Relaxed structures from a DFT study of Zn on Mg's site in MgAl2O4 (Fd-3m)

They can include metastable forms and reference structures, such as a clean host or a free molecule. Learned potentials proposed many of the starting structures, and made any amorphous part.

A periodic cell (Al24Mg11O48Zn, charge +1, net moment 1 μB), relaxed in HSE06 with forces of up to 0.12 eV/Å left:
84
Lattice="-8.0847 -4.0424 4.0424 -4.0424 4.0424 8.0847 -4.0424 8.0847 -4.0424" pbc="T T T"
Al -4.04 6.043 -2.018
O -5.945 6.175 -1.911
O -9.982 3.914 -0.132
O -4.142 6.181 -0.112
O -5.934 7.98 -0.121
Al -2.031 2.006 -0.005
Al -8.019 4.06 0.021
Al -6.049 6.07 0.001
O -3.929 1.903 0.11
O -6.151 4.156 0.109
O -7.969 5.953 0.109
Mg -7.072 1.011 1.02
Zn -11.147 5.087 1.039
Mg -7.08 9.091 1.001
O -3.932 0.103 1.909
O -10.213 1.904 1.908
O -2.122 1.898 1.901
O -7.97 4.155 1.908
O -6.169 5.954 1.906
Al -2.035 -0.003 2.007
Al -4.041 2.016 2.018
Al -6.047 4.041 2.027
Al -8.067 6.066 2.023
O -8.193 -0.117 2.129
O -5.952 2.135 2.127
O -12.216 3.92 2.119
O -4.143 3.928 2.12
O -9.99 6.162 2.121
O -8.197 7.97 2.131
Mg -5.058 -1.014 3.028
Mg -9.1 3.041 3.035
Mg -5.046 7.058 3.032
O -8.176 -1.928 3.915
O -9.981 -0.128 3.931
O -4.149 2.129 3.926
O -5.95 3.935 3.928
O -8.204 6.168 3.931
O -10.003 7.962 3.923
Al -8.074 0.014 4.036
Al -6.06 2.025 4.036
Al -4.046 4.037 4.023
Al -8.089 8.072 4.042
O -6.169 0.113 4.145
O -7.974 1.916 4.146
Al -12.121 4.043 4.059
Al -10.109 6.063 4.06
O -10.222 4.163 4.162
O -12.025 5.962 4.16
O -6.173 8.17 4.152
O -7.971 9.988 4.152
Mg -11.106 1.004 5.047
Mg -11.116 9.106 5.046
Mg -7.074 5.046 5.051
O -7.968 0.108 5.942
O -6.173 1.914 5.949
O -3.926 4.147 5.943
Al -6.064 0.017 6.048
O -12.028 4.167 5.966
O -10.232 5.968 5.968
O -7.97 8.188 5.952
Al -8.085 2.027 6.057
Al -10.105 4.043 6.073
Al -12.133 6.062 6.069
Al -6.059 8.067 6.068
O -9.997 2.136 6.164
O -8.201 3.938 6.172
O -14.05 6.191 6.191
O -5.947 6.162 6.173
O -12.262 7.991 6.2
Mg -9.094 -1.011 7.052
Mg -5.051 3.033 7.07
Mg -9.081 7.068 7.079
O -8.197 2.13 7.968
O -10.003 3.936 7.974
O -12.26 6.2 7.989
Al -10.104 2.027 8.068
Al -8.087 4.039 8.081
Al -14.164 6.001 8.099
O -10.214 0.108 8.17
O -12.009 1.903 8.19
O -6.173 4.143 8.19
Al -10.128 0.012 10.038
O -10.216 1.902 9.986
Al -12.127 2.019 10.085

A periodic cell (Al24Mg11O48Zn), relaxed in HSE06:
84
Lattice="-8.0847 -4.0424 4.0424 -4.0424 4.0424 8.0847 -4.0424 8.0847 -4.0424" pbc="T T T"
Al -4.039 6.056 -2.024
O -5.95 6.171 -1.913
O -9.988 3.923 -0.119
O -4.148 6.172 -0.114
O -5.952 7.973 -0.113
Al -2.024 2.019 -0.002
Al -8.079 4.041 -0.003
Al -6.059 6.063 -0.003
O -3.933 1.907 0.108
O -6.17 4.153 0.107
O -7.97 5.951 0.108
Mg -7.071 1.009 1.009
Zn -11.115 5.051 1.007
Mg -7.073 9.095 1.007
O -3.935 0.106 1.911
O -10.215 1.906 1.908
O -2.134 1.906 1.907
O -7.97 4.154 1.905
O -6.172 5.953 1.907
Al -2.025 -0.003 2.018
Al -4.043 2.018 2.018
Al -6.06 4.041 2.018
Al -8.08 6.062 2.018
O -8.193 -0.113 2.128
O -5.952 2.131 2.13
O -12.241 3.923 2.135
O -4.15 3.929 2.127
O -9.989 6.18 2.134
O -8.193 7.974 2.128
Mg -5.059 -1.018 3.035
Mg -9.1 3.04 3.022
Mg -5.051 7.071 3.029
O -8.2 -1.907 3.923
O -9.993 -0.113 3.93
O -4.152 2.131 3.928
O -5.949 3.931 3.929
O -8.193 6.171 3.93
O -9.995 7.973 3.929
Al -8.083 0.005 4.039
Al -6.064 2.023 4.041
Al -12.126 4.042 4.045
Al -4.038 4.041 4.036
Al -10.105 6.063 4.043
Al -8.084 8.081 4.039
O -7.976 1.916 4.148
O -6.173 8.19 4.15
O -6.174 0.114 4.15
O -10.217 4.154 4.153
O -12.015 5.952 4.152
O -7.972 9.991 4.151
Mg -7.072 5.048 5.05
Mg -11.116 9.094 5.05
Mg -11.113 1.009 5.051
O -7.972 0.113 5.948
O -3.928 4.152 5.946
O -6.17 1.916 5.952
O -12.017 4.152 5.953
O -10.215 5.953 5.952
O -7.973 8.189 5.95
Al -6.062 0.006 6.06
Al -8.082 2.023 6.06
Al -10.106 4.042 6.063
Al -12.125 6.063 6.062
Al -6.062 8.08 6.061
O -9.993 2.132 6.17
O -8.195 3.932 6.173
O -14.036 6.171 6.172
O -5.951 6.169 6.171
O -12.235 7.973 6.171
Mg -9.088 -1.017 7.063
Mg -5.045 3.038 7.078
Mg -9.094 7.072 7.073
O -8.194 2.129 7.971
O -9.995 3.93 7.972
O -12.236 6.171 7.973
Al -10.103 2.018 8.079
Al -8.086 4.039 8.085
Al -14.147 6.056 8.083
O -10.212 0.105 8.187
O -12.014 1.909 8.189
O -6.176 4.153 8.194
O -10.215 1.907 9.989
Al -10.104 -0.002 10.096
Al -12.124 2.019 10.097

A periodic cell (Al24Mg11O48Zn, charge +2), relaxed in HSE06 with forces of up to 0.18 eV/Å left:
84
Lattice="-8.0847 -4.0424 4.0424 -4.0424 4.0424 8.0847 -4.0424 8.0847 -4.0424" pbc="T T T"
Al -4.068 6.019 -2.024
Al -6.114 8.051 -1.992
O -5.946 6.138 -1.921
O -4.129 6.17 -0.106
O -5.941 7.985 -0.073
Al -2.077 2.031 -0.022
Al -5.994 6.062 0.005
O -3.931 1.891 0.137
Al -7.955 4.085 0.064
O -6.097 4.139 0.119
O -7.817 5.978 0.085
O -9.797 4.486 0.462
Mg -7.074 1.049 1.027
Zn -11.635 5.061 0.997
Mg -7.084 9.084 1.047
O -9.805 5.561 1.528
O -3.935 0.086 1.934
O -10.253 1.883 1.881
O -2.104 1.89 1.907
O -6.105 5.951 1.928
Al -5.977 4.029 2.035
O -7.812 4.108 1.957
Al -7.967 5.998 1.969
O -8.233 -0.087 2.09
Al -4.019 1.996 2.05
O -5.91 2.121 2.14
O -4.106 3.912 2.149
O -8.297 7.898 2.088
O -12.293 3.866 2.194
Mg -9.134 3.091 2.973
Mg -5.009 7.044 3.044
Mg -5.047 -1.046 3.093
O -10.082 7.875 3.821
O -8.266 -1.827 3.854
O -10.038 -0.1 3.905
O -5.91 3.943 3.95
O -8.312 6.123 3.853
Al -8.119 0.065 3.997
Al -6.069 2.058 4.009
O -4.133 2.131 3.966
Al -4.032 4.036 4.039
Al -8.137 8.034 4.006
O -6.193 0.142 4.145
O -8.001 1.954 4.133
Al -12.147 4.042 4.087
O -6.228 8.112 4.107
O -7.989 9.974 4.12
O -10.247 4.182 4.187
O -12.024 5.981 4.175
Al -10.141 6.04 4.233
Mg -7.102 5.04 5.011
Mg -11.109 1.01 5.064
Mg -11.142 9.083 5.053
O -7.963 0.112 5.915
O -6.196 1.985 5.94
O -8.018 8.154 5.894
Al -6.092 0.185 6.008
Al -8.121 2.073 6.04
O -12.047 4.207 5.997
O -3.88 4.18 5.994
O -10.259 5.992 6.042
Al -10.126 4.044 6.111
Al -12.168 6.093 6.125
O -5.99 6.166 6.142
Al -6.099 8.046 6.063
O -10.014 2.154 6.178
O -8.224 3.966 6.18
O -14.102 6.278 6.286
O -12.308 8.009 6.254
Mg -9.091 -0.999 7.044
Mg -5.056 3.067 7.061
Mg -9.047 7.063 7.112
O -8.194 2.132 7.958
O -10.009 3.947 7.992
O -12.334 6.239 8.031
Al -10.1 2.056 8.078
Al -8.086 4.039 8.101
Al -14.177 5.88 8.116
O -10.197 0.12 8.157
O -11.994 1.897 8.199
O -6.162 4.155 8.207
Al -10.102 0.06 9.961
O -10.205 1.922 9.99
Al -12.14 2.05 10.067

A periodic cell (Al24Mg11O48Zn, charge -1, atomic moments summing to 0.5 μB), relaxed in HSE06:
84
Lattice="-8.0847 -4.0424 4.0424 -4.0424 4.0424 8.0847 -4.0424 8.0847 -4.0424" pbc="T T T"
Al -4.042 6.057 -2.024
O -5.955 6.166 -1.911
O -9.976 3.914 -0.132
O -4.151 6.166 -0.107
O -5.956 7.97 -0.107
Al -2.024 2.019 -0.002
Al -8.079 4.039 -0.005
Al -6.059 6.062 -0.003
O -3.936 1.909 0.108
O -6.17 4.149 0.11
O -7.963 5.949 0.111
Mg -7.069 1.009 1.01
Zn -11.115 5.051 1.007
Mg -7.075 9.097 1.005
O -3.941 0.103 1.914
O -10.216 1.899 1.907
O -2.143 1.907 1.908
O -7.962 4.152 1.907
O -6.171 5.95 1.909
Al -2.027 -0.005 2.021
Al -4.045 2.016 2.019
Al -6.059 4.042 2.018
Al -8.081 6.064 2.019
O -8.195 -0.109 2.124
O -5.951 2.132 2.131
O -12.254 3.914 2.147
O -4.151 3.93 2.128
O -9.978 6.191 2.145
O -8.189 7.979 2.13
Mg -5.065 -1.027 3.044
Mg -9.109 3.045 3.013
Mg -5.053 7.073 3.027
O -8.211 -1.895 3.911
O -9.998 -0.108 3.928
O -4.155 2.133 3.927
O -5.948 3.933 3.927
O -8.188 6.171 3.935
O -9.992 7.978 3.934
Al -8.084 0.007 4.038
Al -6.065 2.026 4.042
Al -12.126 4.04 4.044
Al -4.036 4.041 4.034
Al -10.103 6.064 4.042
Al -8.083 8.08 4.039
O -6.174 0.122 4.15
O -7.979 1.923 4.145
O -10.215 4.152 4.16
O -12.012 5.95 4.159
O -6.172 8.189 4.151
O -7.971 9.984 4.152
Mg -11.118 9.097 5.048
Mg -11.113 1.009 5.054
Mg -7.072 5.046 5.051
O -7.973 0.123 5.948
O -3.928 4.15 5.937
O -6.168 1.923 5.954
O -12.014 4.149 5.953
O -10.212 5.951 5.952
O -7.972 8.189 5.95
Al -6.061 0.008 6.062
Al -8.08 2.027 6.058
Al -10.106 4.042 6.063
Al -12.124 6.061 6.063
Al -6.062 8.079 6.06
O -9.992 2.133 6.171
O -8.196 3.933 6.175
O -14.033 6.166 6.167
O -5.956 6.171 6.166
O -12.23 7.97 6.166
Mg -9.079 -1.027 7.057
Mg -5.037 3.044 7.086
Mg -9.095 7.074 7.071
O -8.196 2.132 7.968
O -9.995 3.93 7.971
O -12.23 6.165 7.971
Al -10.103 2.016 8.077
Al -8.088 4.04 8.087
Al -14.146 6.057 8.081
O -10.209 0.103 8.181
O -12.014 1.91 8.186
O -6.186 4.152 8.194
O -10.215 1.908 9.979
Al -10.101 -0.004 10.095
Al -12.125 2.018 10.098

A periodic cell (Al24Mg11O48Zn, charge +2), relaxed in DD-RSH-CAM with forces of up to 0.11 eV/Å left:
84
Lattice="-8.0847 -4.0424 4.0424 -4.0424 4.0424 8.0847 -4.0424 8.0847 -4.0424" pbc="T T T"
Al -4.066 6.021 -2.022
Al -6.102 8.043 -1.983
O -5.934 6.13 -1.909
O -4.123 6.164 -0.101
O -5.927 7.973 -0.064
Al -2.072 2.029 -0.021
Al -5.981 6.054 0.011
O -3.92 1.882 0.148
Al -7.957 4.088 0.066
O -6.098 4.127 0.132
O -7.792 5.969 0.1
O -9.784 4.523 0.445
Mg -7.075 1.046 1.03
Zn -11.616 5.068 1.006
Mg -7.083 9.081 1.041
O -9.79 5.576 1.5
O -3.916 0.077 1.938
O -10.263 1.88 1.863
O -2.102 1.879 1.912
O -6.1 5.937 1.933
Al -5.98 4.02 2.039
O -7.815 4.113 1.951
Al -7.966 5.999 1.968
O -8.247 -0.089 2.088
Al -4.016 1.989 2.057
O -5.905 2.115 2.15
O -8.305 7.905 2.086
O -12.29 3.864 2.2
O -4.111 3.901 2.159
Mg -9.139 3.088 2.972
Mg -5.011 7.046 3.042
Mg -5.04 -1.055 3.104
O -8.321 6.128 3.843
O -10.086 7.879 3.812
O -8.272 -1.825 3.854
O -10.045 -0.1 3.896
Al -8.125 0.064 3.995
Al -6.071 2.053 4.011
O -4.134 2.129 3.967
O -5.907 3.929 3.953
Al -4.035 4.035 4.04
Al -8.143 8.033 4
O -6.201 0.148 4.148
O -8.006 1.948 4.131
Al -12.144 4.04 4.087
O -6.24 8.116 4.103
O -7.99 9.971 4.122
O -10.255 4.197 4.186
O -12.023 5.986 4.183
Al -10.144 6.05 4.244
Mg -7.102 5.037 5.009
Mg -11.11 1.003 5.073
Mg -11.142 9.09 5.057
O -7.97 0.121 5.906
O -6.205 1.983 5.933
O -8.018 8.159 5.883
Al -6.097 0.195 6.007
Al -8.126 2.074 6.035
O -12.045 4.215 5.993
O -3.877 4.183 5.996
O -10.259 5.996 6.04
Al -10.126 4.048 6.111
Al -12.171 6.099 6.127
O -5.992 6.169 6.14
Al -6.105 8.042 6.061
O -10.016 2.162 6.182
O -8.23 3.963 6.178
O -14.102 6.285 6.279
O -12.316 8.012 6.255
Mg -9.092 -0.996 7.047
Mg -5.056 3.063 7.057
Mg -9.04 7.061 7.118
O -8.199 2.133 7.954
O -10.001 3.945 7.989
O -12.345 6.246 8.025
Al -10.105 2.059 8.079
Al -8.081 4.034 8.105
Al -14.183 5.87 8.102
O -10.209 0.126 8.153
O -11.998 1.9 8.203
O -6.156 4.156 8.213
Al -10.104 0.063 9.947
O -10.204 1.926 9.981
Al -12.14 2.05 10.069

A periodic cell (Al24Mg11O48Zn, charge +1, atomic moments summing to 0.9 μB), relaxed in DD-RSH-CAM with forces of up to 0.17 eV/Å left:
84
Lattice="-8.0847 -4.0424 4.0424 -4.0424 4.0424 8.0847 -4.0424 8.0847 -4.0424" pbc="T T T"
Al -4.032 6.044 -2.025
O -5.94 6.162 -1.901
O -10 3.895 -0.097
O -4.136 6.176 -0.115
O -5.934 7.968 -0.118
Al -2.025 2.009 -0.008
Al -6.037 6.072 0.004
O -3.923 1.901 0.108
Al -7.961 4.039 0.051
O -6.136 4.147 0.116
O -7.956 5.938 0.118
Mg -7.065 1.005 1.016
Mg -7.078 9.084 1.001
Zn -11.226 5.174 1.152
O -3.933 0.098 1.9
O -10.214 1.911 1.886
O -2.126 1.89 1.895
O -7.954 4.153 1.91
O -6.163 5.946 1.899
Al -2.04 -0.015 2.012
Al -4.04 2.007 2.015
Al -6.035 4.037 2.035
Al -8.062 6.068 2.028
O -8.19 -0.123 2.131
O -5.939 2.13 2.128
O -12.235 3.904 2.139
O -4.144 3.921 2.128
O -8.192 7.967 2.143
O -9.971 6.188 2.154
Mg -5.06 -1.033 3.029
Mg -9.101 3.04 3.033
Mg -5.041 7.061 3.018
O -8.191 -1.915 3.92
O -9.981 -0.126 3.924
O -4.145 2.125 3.921
O -5.945 3.924 3.923
O -8.194 6.176 3.938
O -9.997 7.979 3.94
Al -8.078 0.01 4.03
Al -6.059 2.016 4.031
Al -4.059 4.039 4.012
Al -8.088 8.074 4.045
O -6.173 0.113 4.149
O -7.974 1.911 4.142
Al -12.123 4.043 4.056
Al -10.106 6.081 4.062
O -6.166 8.171 4.149
O -7.958 9.993 4.145
O -10.227 4.184 4.152
O -12.03 5.979 4.16
Mg -11.104 1.001 5.046
Mg -7.064 5.046 5.051
Mg -11.134 9.104 5.064
O -7.967 0.114 5.932
O -6.181 1.911 5.937
O -3.932 4.15 5.922
O -12.023 4.172 5.947
O -7.954 8.194 5.942
Al -8.088 2.026 6.05
O -10.247 5.984 5.957
Al -6.059 0.022 6.06
Al -10.103 4.052 6.06
Al -12.141 6.053 6.07
O -9.997 2.146 6.16
O -8.2 3.932 6.169
O -14.047 6.191 6.182
O -5.938 6.164 6.179
O -12.337 8.009 6.268
Mg -9.103 -1.003 7.043
Mg -5.053 3.03 7.063
Mg -9.067 7.064 7.067
O -8.206 2.124 7.965
O -9.994 3.935 7.961
O -12.247 6.188 7.982
Al -10.113 2.041 8.054
Al -8.085 4.037 8.076
Al -14.141 5.967 8.078
O -10.23 0.117 8.152
O -12.014 1.905 8.179
O -6.176 4.144 8.192
Al -10.159 -0.001 9.977
O -10.232 1.894 9.968
Al -12.128 2.022 10.086
Al -14.137 4.026 10.11

A periodic cell (Al24Mg11O48Zn), relaxed in DD-RSH-CAM with forces of up to 0.25 eV/Å left:
84
Lattice="-8.0847 -4.0424 4.0424 -4.0424 4.0424 8.0847 -4.0424 8.0847 -4.0424" pbc="T T T"
Al -4.042 6.055 -2.022
O -5.947 6.17 -1.905
O -9.986 3.916 -0.118
O -4.147 6.168 -0.11
O -5.943 7.968 -0.115
Al -2.028 2.022 -0.002
Al -8.082 4.039 -0.001
Al -6.059 6.062 -0.002
O -3.936 1.909 0.108
O -6.181 4.156 0.112
O -7.97 5.953 0.108
Mg -7.066 1.005 1.01
Zn -11.132 5.062 0.993
Mg -7.069 9.09 1.009
O -3.929 0.112 1.902
O -10.224 1.904 1.899
O -2.139 1.906 1.904
O -7.971 4.162 1.902
O -6.175 5.952 1.901
Al -2.022 -0.004 2.018
Al -4.042 2.019 2.018
Al -6.061 4.041 2.021
Al -8.08 6.063 2.02
O -8.193 -0.117 2.132
O -5.944 2.132 2.133
O -12.241 3.916 2.138
O -4.154 3.925 2.139
O -9.984 6.18 2.139
O -8.194 7.967 2.134
Mg -5.058 -1.013 3.031
Mg -9.103 3.039 3.02
Mg -5.052 7.075 3.025
O -8.208 -1.897 3.916
O -9.989 -0.117 3.928
O -4.149 2.128 3.928
O -5.946 3.923 3.93
O -8.19 6.172 3.933
O -9.988 7.967 3.928
Al -8.084 0.009 4.037
Al -6.062 2.022 4.039
Al -12.124 4.04 4.042
Al -4.04 4.041 4.039
Al -10.104 6.063 4.043
Al -8.083 8.081 4.039
O -7.977 1.916 4.148
O -6.181 0.119 4.15
O -10.22 4.161 4.152
O -12.016 5.953 4.151
O -6.177 8.196 4.151
O -7.972 9.99 4.15
Mg -11.112 1.004 5.057
Mg -7.068 5.047 5.054
Mg -11.113 9.089 5.054
O -7.97 0.119 5.94
O -6.179 1.911 5.943
O -12.012 4.156 5.943
O -3.928 4.159 5.944
O -10.22 5.952 5.948
O -7.971 8.196 5.945
Al -6.062 0.004 6.06
Al -8.084 2.021 6.062
Al -10.104 4.041 6.062
Al -12.124 6.062 6.062
Al -6.061 8.08 6.061
O -9.989 2.132 6.178
O -8.194 3.923 6.176
O -14.028 6.171 6.175
O -5.944 6.173 6.178
O -12.237 7.967 6.181
Mg -9.092 -1.011 7.064
Mg -5.05 3.036 7.073
Mg -9.098 7.076 7.072
O -8.192 2.126 7.974
O -9.984 3.924 7.969
O -12.233 6.167 7.973
Al -10.102 2.017 8.08
Al -8.083 4.038 8.083
Al -14.145 6.056 8.081
O -10.221 0.11 8.195
O -12.013 1.911 8.187
O -6.178 4.161 8.194
O -10.218 1.906 9.984
Al -10.104 -0.003 10.1
Al -12.124 2.022 10.094

A periodic cell (Al24Mg11O48Zn, charge -1, atomic moments summing to 0.6 μB), relaxed in DD-RSH-CAM with forces of up to 0.24 eV/Å left:
84
Lattice="-8.0847 -4.0424 4.0424 -4.0424 4.0424 8.0847 -4.0424 8.0847 -4.0424" pbc="T T T"
Al -4.044 6.057 -2.022
Al -6.066 8.08 -2.021
O -5.952 6.165 -1.902
O -9.974 3.908 -0.128
O -4.15 6.161 -0.103
O -5.945 7.964 -0.109
Al -2.029 2.024 -0.002
Al -8.082 4.038 -0.002
Al -6.058 6.061 -0.001
O -3.94 1.912 0.107
O -6.179 4.152 0.116
O -7.962 5.95 0.111
Mg -7.063 1.005 1.011
Zn -11.135 5.061 0.991
Mg -7.071 9.092 1.007
O -3.934 0.11 1.902
O -10.224 1.897 1.899
O -2.148 1.908 1.903
O -7.961 4.158 1.906
O -6.173 5.948 1.905
Al -4.043 2.017 2.02
Al -6.06 4.041 2.021
Al -8.081 6.064 2.021
O -8.197 -0.112 2.126
O -5.943 2.133 2.133
O -4.154 3.926 2.139
O -9.974 6.187 2.149
O -8.189 7.971 2.137
O -12.251 3.907 2.15
Mg -5.062 -1.021 3.039
Mg -9.111 3.043 3.011
Mg -5.054 7.077 3.023
O -8.219 -1.884 3.904
O -9.995 -0.111 3.925
O -4.152 2.13 3.927
O -5.945 3.924 3.928
O -8.185 6.172 3.939
O -9.985 7.971 3.932
Al -8.087 0.011 4.035
Al -6.064 2.024 4.04
Al -12.123 4.038 4.042
Al -4.038 4.04 4.038
Al -10.103 6.064 4.042
Al -8.083 8.08 4.039
O -6.182 0.128 4.149
O -7.979 1.923 4.145
O -10.216 4.158 4.16
O -12.013 5.951 4.159
O -6.177 8.195 4.152
O -7.971 9.984 4.152
Mg -11.111 1.005 5.06
Mg -7.068 5.045 5.054
Mg -11.115 9.091 5.052
O -7.973 0.128 5.939
O -6.179 1.916 5.944
O -12.008 4.152 5.945
O -3.93 4.16 5.934
O -10.216 5.948 5.949
O -7.969 8.195 5.945
Al -6.061 0.003 6.061
Al -8.082 2.024 6.06
Al -10.103 4.041 6.062
Al -12.122 6.06 6.063
Al -14.144 8.08 6.057
Al -6.062 8.081 6.059
O -9.989 2.133 6.18
O -8.195 3.925 6.177
O -14.024 6.166 6.17
O -5.95 6.176 6.173
O -12.232 7.964 6.178
Mg -9.083 -1.02 7.059
Mg -5.042 3.04 7.081
Mg -9.099 7.079 7.069
O -8.195 2.13 7.971
O -9.984 3.925 7.968
O -12.226 6.161 7.971
Al -10.102 2.016 8.079
Al -8.085 4.039 8.084
Al -14.144 6.057 8.079
O -10.22 0.11 8.189
O -12.014 1.912 8.182
O -6.188 4.161 8.193
O -10.219 1.909 9.974
Al -12.125 2.022 10.093

A periodic cell (Al24Mg11O48Zn, charge +1, atomic moments summing to 0.9 μB), relaxed in DD-RSH-CAM:
84
Lattice="-8.0847 -4.0424 4.0424 -4.0424 4.0424 8.0847 -4.0424 8.0847 -4.0424" pbc="T T T"
Al -2.012 4.018 -2.009
Al -4.037 6.038 -2.018
O -5.94 6.163 -1.899
O -9.969 3.876 -0.131
O -4.14 6.174 -0.109
O -5.937 7.97 -0.115
Al -2.026 2.005 -0.004
Al -7.969 4.056 0.028
Al -6.039 6.073 0.004
O -3.923 1.903 0.109
O -6.141 4.149 0.114
O -7.956 5.947 0.11
Mg -7.072 1.01 1.016
Mg -7.077 9.092 1.006
Zn -11.232 5.18 1.165
O -3.93 0.101 1.901
O -10.219 1.896 1.897
O -2.121 1.891 1.899
O -7.962 4.161 1.901
O -6.164 5.946 1.899
Al -2.037 -0.015 2.015
Al -4.039 2.008 2.016
Al -6.041 4.038 2.031
Al -8.06 6.068 2.026
O -8.19 -0.125 2.136
O -5.942 2.133 2.129
O -12.23 3.902 2.135
O -4.146 3.92 2.131
O -9.969 6.183 2.146
O -8.191 7.965 2.141
Mg -5.058 -1.023 3.026
Mg -9.102 3.04 3.026
Mg -5.042 7.063 3.018
O -8.182 -1.922 3.921
O -9.977 -0.133 3.931
O -4.148 2.128 3.922
O -5.946 3.924 3.923
O -8.195 6.171 3.938
O -9.996 7.971 3.934
Al -8.076 0.013 4.034
Al -6.062 2.018 4.034
Al -4.055 4.041 4.017
Al -8.092 8.067 4.046
O -6.173 0.114 4.149
O -7.977 1.913 4.141
Al -12.127 4.041 4.055
O -10.231 4.18 4.148
Al -10.104 6.076 4.06
O -12.028 5.972 4.151
O -6.17 8.164 4.156
O -7.966 9.98 4.151
Mg -11.105 0.998 5.049
Mg -7.065 5.044 5.054
Mg -11.127 9.105 5.055
O -7.967 0.111 5.936
O -6.181 1.913 5.94
O -12.028 4.178 5.945
O -3.924 4.154 5.929
O -7.958 8.186 5.946
Al -8.087 2.028 6.05
O -10.245 5.977 5.955
Al -6.058 0.024 6.058
Al -10.108 4.053 6.059
Al -12.138 6.066 6.064
O -9.999 2.148 6.162
O -8.205 3.933 6.172
O -14.049 6.203 6.196
O -5.935 6.16 6.186
O -12.295 7.994 6.227
Mg -9.105 -1 7.05
Mg -5.046 3.029 7.065
Mg -9.074 7.062 7.069
O -8.206 2.129 7.963
O -9.995 3.94 7.96
O -12.262 6.201 7.984
Al -10.114 2.043 8.057
Al -8.084 4.04 8.078
Al -14.158 5.959 8.093
O -10.228 0.12 8.154
O -12.015 1.908 8.18
O -6.171 4.143 8.195
Al -10.137 0.015 9.984
O -10.222 1.902 9.969
Al -12.124 2.02 10.085

A periodic cell (Al24Mg11O48Zn, charge +1, atomic moments summing to 0.9 μB), relaxed in HSE06:
84
Lattice="-8.0847 -4.0424 4.0424 -4.0424 4.0424 8.0847 -4.0424 8.0847 -4.0424" pbc="T T T"
Al -4.04 6.043 -2.02
O -5.945 6.175 -1.911
O -9.985 3.914 -0.129
O -4.142 6.179 -0.113
O -5.933 7.981 -0.121
Al -2.032 2.007 -0.007
Al -8.021 4.058 0.021
Al -6.05 6.07 0.001
O -3.93 1.904 0.109
O -6.153 4.158 0.109
O -7.969 5.954 0.109
Mg -7.07 1.01 1.019
Zn -11.145 5.086 1.033
Mg -7.079 9.091 1.003
O -3.931 0.104 1.908
O -10.213 1.905 1.907
O -2.122 1.899 1.9
O -7.969 4.158 1.908
O -6.169 5.955 1.906
Al -2.035 -0.003 2.006
Al -4.041 2.016 2.018
Al -6.046 4.041 2.028
Al -8.067 6.067 2.024
O -8.194 -0.115 2.127
O -5.951 2.134 2.126
O -12.217 3.918 2.121
O -4.143 3.928 2.121
O -9.989 6.163 2.123
O -8.197 7.971 2.131
Mg -5.057 -1.014 3.027
Mg -9.1 3.042 3.032
Mg -5.047 7.059 3.033
O -8.18 -1.925 3.913
O -9.982 -0.127 3.929
O -4.148 2.128 3.927
O -5.95 3.934 3.93
O -8.202 6.167 3.932
O -10.003 7.962 3.924
Al -8.074 0.015 4.034
Al -6.061 2.024 4.035
Al -4.046 4.037 4.024
Al -8.089 8.073 4.042
O -6.17 0.112 4.143
O -7.975 1.918 4.145
Al -12.12 4.043 4.06
Al -10.107 6.062 4.06
O -10.221 4.161 4.163
O -12.024 5.962 4.16
O -6.175 8.173 4.15
O -7.973 9.991 4.15
Mg -11.105 1.004 5.048
Mg -11.116 9.104 5.048
Mg -7.074 5.044 5.052
O -7.969 0.107 5.941
O -6.173 1.913 5.949
O -3.929 4.148 5.943
Al -6.064 0.016 6.047
O -12.027 4.165 5.967
O -10.231 5.967 5.969
O -7.973 8.188 5.951
Al -8.085 2.026 6.057
Al -10.104 4.042 6.074
Al -12.132 6.062 6.071
Al -6.06 8.069 6.067
O -9.997 2.135 6.166
O -8.2 3.936 6.173
O -14.049 6.189 6.189
O -5.949 6.165 6.171
O -12.261 7.989 6.2
Mg -9.094 -1.011 7.054
Mg -5.053 3.033 7.069
Mg -9.083 7.069 7.08
O -8.195 2.127 7.97
O -10 3.934 7.975
O -12.257 6.196 7.99
Al -10.103 2.026 8.069
Al -8.087 4.038 8.081
Al -14.162 6.003 8.098
O -10.214 0.108 8.173
O -12.01 1.903 8.189
O -6.173 4.145 8.189
Al -10.129 0.011 10.041
O -10.215 1.903 9.986
Al -12.128 2.02 10.084
